Calculations on a gallium dopant on a silicon site (Ga(Si)) in copper zinc silicon selenide (Cu₂ZnSiSe₄) (Pmn2₁, #31) (1 of 4 replaced) with r2SCAN+D3(BJ) yield a theoretical widest gap near the Fermi level of 1.029 eV and a theoretical gap between filled and empty levels of 0.000 eV. Experiment gives undoped Cu2ZnSiSe4 (wurtz-stannite, Pmn21) a band gap of 2.15 eV (indirect, E perpendicular to c, extrapolated to 0 K).

With HSE06, we obtain for the (100) surface plane of InGa₂As₂Sb (Imm2, #44) (slab thickness = 6.3 Å) an electron affinity of 4.39 eV.

Calculations on a gallium dopant on a zinc site (Ga(Zn)) (site 2 of 4) in Mg₃AuZn₈ (R3m, #160) (Ga doping level: 12.5%) with r2SCAN+SOC yield a density of states within about 0.4 eV of the Fermi level of 0.229 states/eV per atom.

Calculations on the (001) surface plane of HfTi₂Sb (Cmcm, #63) (slab thickness = 5.9 Å) with PET-MAD-S 1.6 (machine-learned potential) yield a surface energy of 1.91 J/m².

Calculations on a selenium dopant on an arsenic site (Se(As)) (next to 1 Al and 3 Ga) in InGaAlAs₃ (P3m1, #156) (1 of 12 replaced) with LDA yield a substitution energy of 0.15 eV.

With HISS, we obtain for YCu2Ga2 (I4/mmm) a density of states within about 0.4 eV of the Fermi level of 0.356 states/eV per atom.

With r2SCAN, we obtain for a silicon dopant on a sulfur site (Si(S)) in hawleyite (cadmium sulfide) (1 of 16 replaced) a net spin moment of the cell of 1.997 μB and a largest spin moment on one atom of 0.366 μB.

Calculations on zinc telluride (ZnTe) (R3̄m, #166) with r2SCAN+D3(BJ) yield a volume of 27.9 Å³ per atom. In the lab, ZnTe (F-43m) shows a volume of 28.22 Å³/atom (diffraction).

Calculations on a (110) film of CoV (about 10 Å thick, with Fe for the outermost Co) with PBEsol+DMFT yield a theoretical band gap of 0.00 eV.

With r2SCAN, we obtain for a neutral Zn vacancy (site 3 of 3) in Cd3HgZn3S7 (R3m) (42-atom cell) (remark: doubtful: the moment doesn't fit the electron count, so bands are partly filled on this k-mesh) a net spin moment of the cell of 1.785 μB and a largest spin moment on one atom of 0.305 μB.

With MVS, we obtain for Pb4SSeTe2 (R-3m) a theoretical widest gap near the Fermi level of 0.957 eV and a theoretical gap between filled and empty levels of 0.957 eV.

With HSE06, we obtain for an aluminum dopant on a germanium site (Al(Ge)) in GeSi₆ (R3̄m, #166) (1 of 8 replaced) (remark: doubtful) a theoretical widest gap near the Fermi level of 0.776 eV, a net spin moment of the cell of 0.000 μB and a largest spin moment on one atom of 0.000 μB.

With r2SCAN+D3(BJ)+SOC, we obtain for a tin dopant on an indium site (Sn(In)) in CuIn (P6₃/mmc, #194) (1 of 12 replaced) (remark: doubtful: it includes the strain energy of another functional's geometry) a substitution energy of 0.19 eV.

With r2SCAN, we obtain for a thallium dopant on an indium site (Tl(In)) in Mg₄Pd₃In (P4/mmm, #123) (Tl doping level: 25%) a lattice constant a of 4.422 Å, a lattice constant c of 7.032 Å, a mean distance from the doped site to its 12 nearest neighbours of 3.021 Å and a change in volume per atom of 0.537 %.

Calculations on hafnium monoboride (HfB) (Cmcm, #63) with MACE-MPA-0 (machine-learned potential) yield an energy of formation of -0.76 eV per atom. When HfB (phase not stated) is measured, the formation enthalpy is -47 kcal/mol (298 K).

With B3LYP, we obtain for a palladium dopant on a nickel site (Pd(Ni)) in wolframite-type nickel molybdate (P2/c, #13) (1 of 4 replaced) a largest spin moment on one atom of 1.681 μB.

With LDA+U, we obtain for a nitrogen dopant on an oxygen site (N(O)) (4-fold site) in Ba₃Fe₂O₅Br₂ (I2₁3, #199) (1 of 10 replaced) (remark: not the ground state) a net spin moment of the cell of 19 μB and a largest spin moment on one atom of 4.252 μB.

Calculations on the (110) surface of SrCaAg (I4mm) (10.7 Å film) with r2SCAN yield a mean distance to the nearest neighbour of 3.135 Å, a distance between the film's outermost nuclei of 8.481 Å and a shortest distance between two atoms of 3.044 Å.

With PBEsol, we obtain for the (112̄0) surface plane of MoRu₂Co (P6̄m2, #187) (slab thickness = 6.7 Å) a net moment of 0.48 μB per atom.

With PBEsol, we obtain for the (001) surface plane of Sr₄GaBi (C2/c, #15) (slab thickness = 12.3 Å) (remark: doubtful: the gap is so narrow that the bands may be crossed or inverted) a theoretical band gap of 0.04 eV.

Calculations on the (010) surface of ZrGe (Cmcm) (15.1 Å film) with PBEsol yield a density of states within about 0.2 eV of the Fermi level of 0.553 states/eV per atom.

With PBEsol, we obtain for Cu4HfZrTe6 (Cm) an energy of formation of -0.49 eV per atom.

Calculations on YbRu₂Si₂ (I4/mmm, #139) with BEEF-vdW (remark: doubtful: it includes the strain energy of another functional's geometry) yield an energy of formation of -0.78 eV per atom.

Calculations on Au substituting for Zn in Ti3WZn2 (P4/mmm) (1 in 8) with PET-MAD-S 1.6 (machine-learned potential) yield a substitution energy of -0.39 eV.

Calculations on TaVSi (Pnma) with PET-OMat-S (machine-learned potential) yield a shear modulus (Hill average) of 122.2 GPa, a Young's modulus (Hill average) of 304.1 GPa, a Poisson's ratio (Hill average) of 0.244, a longitudinal speed of sound in a polycrystal of 6.074 km/s, a transverse speed of sound in a polycrystal of 3.536 km/s and an elastic Debye temperature of 476.6 K.

With PBEsol, we obtain for a vanadium dopant on a hafnium site in HfCrSi (Pnma, #62) (1 of 8 replaced) a substitution energy of 1.03 eV.

With PET-OMat-S+D3(BJ) (machine-learned potential), we obtain for neutral bromine on the chlorine site (Br(Cl)) in Sr₃AsClBr₂ (P4/mmm, #123) (28-atom supercell, elemental reference states) a defect formation energy of 0.45 eV.

With HSE06, we obtain for the (110) surface plane of Ir₃Co₄Pt (P4mm, #99) (slab thickness = 9.3 Å) a density of states within about 0.2 eV of the Fermi level of 0.463 states/eV per atom, a spin polarisation near the Fermi level of -42.12 % and a largest spin moment on one atom of 2.417 μB.

Calculations on a gallium dopant on an aluminum site (Ga(Al)) (site 3 of 4) in In₃Al₄AsSb₆ (Cm, #8) (1 of 12 replaced) with HSE12+SOC yield a theoretical widest gap near the Fermi level of 0.386 eV and a theoretical gap between filled and empty levels of 0.386 eV.

With r2SCAN, we obtain for the (001) surface plane of Pd₂In (Pnma, #62) (slab thickness = 12.4 Å) a work function of 4.33 eV.

Calculations on V₆PtAl (Pm3̄, #200) with r2SCAN yield a density of states within about 0.4 eV of the Fermi level of 1.100 states/eV per atom.

Calculations on Ba₆HfO₈ (Fm3̄m, #225) with r2SCAN yield a lattice constant a of 10.75 Å.